GFN1-xTB (tight binding) predicts that SnGe$_5$Si$_2$ (space group P3m1) has a DOS near E$_F$ (about ±0.2 eV) of 0.080 states/eV per atom.
r2SCAN predicts that Pb2CuTeO6 (space group I4/m, tetragonal) has a largest single-site spin moment (m$_{max}$) of 0.684 μ_B.
r2SCAN predicts that a two-dimensional crystal of WMo$_3$O$_{12}$ (+0.5% uniaxial strain in its plane, at right angles to a shortest lattice vector) (remark: doubtful) has an ionization potential of 8.33 eV.
r2SCAN gives Li$_5$Ti$_2$Ni$_5$O$_{12}$ (space group C2) a magnetic moment per atom of 0.04 μB per atom.
r2SCAN predicts that WMo$_3$N$_4$ (space group P-6m2) has a formation energy of -0.43 eV per atom.
HSE06@PBE predicts that defect chalcopyrite cadmium gallium telluride has a theoretical E$_g$ (direct) of 1.669 eV.
HSE06@PBE gives a two-dimensional crystal of bismuth triiodide a theoretical E$_g$ (direct) of 3.516 eV.
r2SCAN gives Ga2AlPAs2 (space group P3m1) (-0.75% biaxial strain in the (11-20) plane) a m$_h$* (harmonic average over directions) of 0.195 m0, an E$_{strain}$ of 1.340 meV per atom and a mean in-plane stress (negative in compression) of -1.312 GPa.
PBE gives ZnCd2WN4 (space group Pc) a theoretical E$_g$ (direct) of 1.621 eV.
optB88-vdW predicts that WHfS2Se2 (space group Pm) has a DOS near E$_F$ (about ±0.4 eV) of 0.497 states/eV per atom.
r2SCAN gives LiIn (space group R-3m) a DOS near E$_F$ (about ±0.2 eV) of 0.428 states/eV per atom, a Fermi-surface average of v$_F$ of 9.693 10⁵ m/s and a total-energy difference E − E_Fd-3m of 142.3 meV per atom.
PBEsol predicts that Li3VO4 (space group Pmn21) has a theoretical energy gap of 4.01 eV. Experimentally, it has an optical gap of 3.87 eV (single crystal, UV-visible transmission edge).